TiPt₂Al [P4/mmm, tetragonal] by PET-OMat-S (machine-learned potential) => average volume per atom 15 Å^3/atom
ordered Ga₀.₈Al₀.₁In₀.₁As₀.₂P₀.₈ [C2, monoclinic] by GFN1-xTB (tight binding) => average volume per atom 23 Å^3/atom
TaW₂ [P6₃/mmc, hexagonal] by vdW-DF-cx => average volume per atom 17 Å^3/atom
Si₂As₂O [Cmc2₁, orthorhombic] by r2SCAN => average volume per atom 20 Å^3/atom
LiH2N [C2/c] by PET-OMAD-S+D3(BJ) (machine-learned potential) => average volume per atom 8 Å^3/atom [measured: LiH2N (I-4): volume = 8.15 Å³/atom (diffraction)]
LaAg2Al2 [P4/nmm] by r2SCAN+D3(BJ)-ATM => average volume per atom 21 Å^3/atom
NaH [Fm-3m] by LDA => average volume per atom 13 Å^3/atom [measured: volume = 14.53 Å³/atom (diffraction)]
MoPt [Pmma, orthorhombic] by vdW-DF2 => average volume per atom 17 Å^3/atom
MgV₂O₆ [C2/m, monoclinic] by rSCAN (remark: doubtful: this method may have relaxed the cell to another structure than the given one) => average volume per atom 13 Å^3/atom [measured: volume = 11.28 Å³/atom (diffraction)]
ZrMnPt₂ [I4̄m2, tetragonal] by PET-OMat-S (machine-learned potential) => average volume per atom 16 Å^3/atom
CaAg₂Sn₂ [Fmmm, orthorhombic] by PBEsol => average volume per atom 24 Å^3/atom
Hf₃Pd₂NiGaAl₂ [Amm2, orthorhombic] by r2SCAN+rVV10 => average volume per atom 16 Å^3/atom
Tl₅BiSe₄ [C2/m, monoclinic] by PBEsol => average volume per atom 30 Å^3/atom
B4 MgS by PBEsol => average volume per atom 23 Å^3/atom [measured: MgS (Fm-3m): volume = 17.61 Å³/atom (diffraction)]
hcp Au [P63/mmc] by r2SCAN => average volume per atom 18 Å^3/atom [measured: volume = 17.77 Å³/atom (diffraction)]
Nb₂Cu [P4/nmm, tetragonal] by PET-OMat-S (machine-learned potential) => average volume per atom 16 Å^3/atom